DFT results

tetragonal HfTiSi in P4/nmm, No. 129 by r²SCAN -> resistivity from phonons at 300 K (in the basal plane) 27.48 μΩ cm, resistivity from phonons at 300 K (along c) 65.28 μΩ cm, electron-phonon coupling constant λ 0.443, electrons' mean free path at 300 K 3.726 nm
rhombohedral TiNbMo2O6 in R3, No. 146 by r²SCAN -> calculated band gap 0.00 eV
tetragonal Ca2InO3Cl in P4/nmm, No. 129 by r²SCAN+D3(BJ) (remark: without LO-TO splitting) -> highest zone-center phonon frequency 705 cm⁻¹
BeCd3Te3S in Cm by B3LYP -> calculated smallest direct gap 2.139 eV
monoclinic KNaCdS2 in P2/c, No. 13 by LMBJ -> mean electron effective mass 0.59 electron masses
quaternary Heusler MnCoNiSn in F-43m, No. 216, ε_biax = +0.5% in the (001) plane by r²SCAN (remark: without LO-TO splitting) -> highest zone-center phonon frequency 234 cm⁻¹
hexagonal MoPdGa in P-6m2, No. 187 by PET-OMat-S (machine-learned potential) -> formation energy -0.07 eV per atom
hexagonal RuNi2Cu in P-6m2, No. 187 by PBEsol -> volume 11.5 Å³ per atom
monoclinic Mg2Zn2TeS3 in Cm, No. 8 by HSE06 -> mean electron effective mass 0.22 electron masses
orthorhombic ordered BeTe0.75Se0.25 in Amm2, No. 38, ε_biax = +1% in the (010) plane by AM05 -> volume 22.2 Å³ per atom
orthorhombic CoNi5 in Cmmm, No. 65 by r²SCAN+rVV10 -> density of states within about 0.2 eV of the Fermi level 1.024 states/eV per atom, spin polarisation near the Fermi level -72.47 %, largest spin moment on one atom 1.983 μB
orthorhombic LaYPtGe in Amm2, No. 38 by optB86b-vdW -> density of states within about 0.2 eV of the Fermi level 0.535 states/eV per atom, mean Fermi velocity 3.085 10⁵ m/s
Zr4RuPd in P4/mmm by SevenNet-0 (machine-learned potential) -> volume 19.9 Å³ per atom
CsRbTeF6 in P3 by vdW-DF3-opt1 (remark: doubtful: it relaxed to a cell whose proportions differ from the given one's by over 8%) -> calculated smallest direct gap 3.999 eV
SiC in P-6m2 by TPSS -> density of states within about 0.2 eV of the Fermi level 0.278 states/eV per atom, mean Fermi velocity 10.89 10⁵ m/s
tetragonal Mg2AgInSe4 in I-42m, No. 121 by MS-B86bl -> volume 27.8 Å³ per atom
monoclinic Rb2HfF4Cl2 in C2/m, No. 12 by PBEsol -> formation energy -2.96 eV per atom
trigonal Ge5C in P3m1, No. 156 by GFN1-xTB (tight binding) -> lowest optical phonon at the zone centre (negative if imaginary) 46.26 cm⁻¹
tetragonal W2SO5 in P4mm, No. 99 by PET-MAD-S 1.6 (machine-learned potential) -> bulk modulus 52 GPa
monoclinic YAgS2 in P2/m, No. 10 by PBEsol -> mean electron effective mass 0.57 electron masses
tetragonal RhIn2 in P4/mmm, No. 123 by PBEsol -> resistivity times mean free path, ρλ (mean over directions) 10.86 10⁻¹⁶ Ω m², resistivity times mean free path, ρλ (in the basal plane) 8.822 10⁻¹⁶ Ω m², resistivity times mean free path, ρλ (along c) 20.20 10⁻¹⁶ Ω m², Poisson's ratio (Hill average) 0.310, longitudinal speed of sound in a polycrystal 4.437 km/s, transverse speed of sound in a polycrystal 2.330 km/s
orthorhombic HgCd4SSe4 in Imm2, No. 44 by PET-OMAD-S (machine-learned potential) -> formation energy -0.49 eV per atom
tetragonal Mg2ZnSe2Te in I-4m2, No. 119 by r²SCAN+SOC -> volume 27.3 Å³ per atom
monoclinic Ba2AuIn3 in Cm, No. 8, (001) plane strained biaxially by +3%, remaining dimensions unchanged by optB86b-vdW -> density of states within about 0.2 eV of the Fermi level 0.659 states/eV per atom
trigonal NaGeP in P3m1, No. 156 by PET-MAD-S 1.6+D3(BJ) (machine-learned potential) -> bulk modulus 47 GPa
η-Mn3N2, uniaxial strain ∥ [001]: -2.4% by optB86b-vdW -> density of states within about 0.4 eV of the Fermi level 0.667 states/eV per atom, largest spin moment on one atom 2.593 μB, energy relative to the unstrained cell 6.707 meV/atom, uniaxial stress, positive in tension -9.647 GPa [measured: unstrained Mn3N2 (I4/mmm): ordered moment = 3.4 μB (for Mn, 11 K, neutron powder diffraction)]
CuAu-type CuInS2 by PET-OMAD-S (machine-learned potential) -> shear modulus (Hill average) 23.48 GPa, Young's modulus (Hill average) 63.62 GPa, elastic constant C11 118.4 GPa, elastic constant C12 39.96 GPa, elastic constant C13 62.59 GPa, elastic constant C33 89.72 GPa
orthorhombic Ag2PbSe2Te in Cmc21, No. 36 by PET-OMat-S (machine-learned potential) -> shear modulus (Hill average) 9.08 GPa, Young's modulus (Hill average) 25.25 GPa, Poisson's ratio (Hill average) 0.391, longitudinal speed of sound in a polycrystal 2.852 km/s, transverse speed of sound in a polycrystal 1.208 km/s, elastic Debye temperature 128.7 K
tetragonal Mg5CdPt4Au2 in I4/mmm, No. 139, under 15 GPa pressure by r²SCAN (remark: doubtful) -> density of states within about 0.4 eV of the Fermi level 0.214 states/eV per atom
monoclinic Ag2InGaF6 in C2/m, No. 12 by r²SCAN+SOC -> formation energy -2.03 eV per atom
cubic LiZnP in F-43m, No. 216 by LDA -> Poisson's ratio (Hill average) 0.193, longitudinal speed of sound in a polycrystal 6.327 km/s, transverse speed of sound in a polycrystal 3.901 km/s, elastic Debye temperature 522.9 K
orthorhombic PbGa2S2Se2 in Cccm, No. 66 by HSE12 -> transverse speed of sound in a polycrystal 1.969 km/s, elastic Debye temperature 222.9 K